Computed values

We ran r²SCAN on tetragonal Pb2SeTe (I-42d, no. 122) and found that its energy of formation is -0.35 eV/atom.
When trigonal AlCo2Si2 (P-3m1, no. 164) (+0.75% (10-10) biaxial strain) is calculated with PET-OMat-S (machine-learned potential), the energy relative to the unstrained cell is 1.488 meV/atom and the mean in-plane stress, positive in tension is 2.603 GPa.
We ran SCAN on tetragonal CuAl2Ta (P4/mmm, no. 123) and found that its energy of formation is -0.30 eV/atom.
When orthorhombic Ni2TaTiSi2 (Amm2, no. 38) is calculated with WC, the density of states within about 0.2 eV of the Fermi level is 0.619 states/eV per atom.
When 1T-platinum ditelluride is calculated with r²SCAN (remark: without LO-TO splitting), the top optical phonon is 168 cm-1.
We ran PBEsol on orthorhombic ZnAg2GeS2Se2 (Fmm2, no. 42) and found that its bulk modulus is 64 GPa.
We ran LDA on L12 Pd3Ti and found that its volume is 14.1 Å³/atom. In the lab, it shows a volume of 13.94 Å³/atom (diffraction).
We ran r²SCAN+D3(BJ)-ATM on tetragonal cesium tellurate (I-42m, no. 121) (lattice parameters set to Rb2TeO4 values) and found that its lowest optical phonon at the zone centre (negative if imaginary) is -69.73 cm⁻¹, its mean electronic relative permittivity is 2.260, its long-wavelength refractive index (mean over directions) is 1.503 and its birefringence (extraordinary less ordinary index) is -0.019.
When Mg3HgTe4 (P-43m) (at 6 GPa) is calculated with HSE06, the volume is 30.2 Å³/atom.
When zinc-blende GaN (F-43m) (-3% uniaxial strain along [111]) is calculated with MS-B86bl, the volume is 11.3 Å³/atom. When unstrained GaN (P63mc) is measured, the volume is 11.52 Å³/atom (diffraction).
When monoclinic Al4GaInPd4 (C2/m, no. 12) (at 3 GPa) is calculated with MACE-MPA-0 (machine-learned potential) (remark: without LO-TO splitting), the top optical phonon is 323 cm-1.
When cubic Al4Cd3ZnMg4 (P-43m, no. 215) is calculated with PET-OMAD-S (machine-learned potential), the energy of formation is 0.08 eV/atom.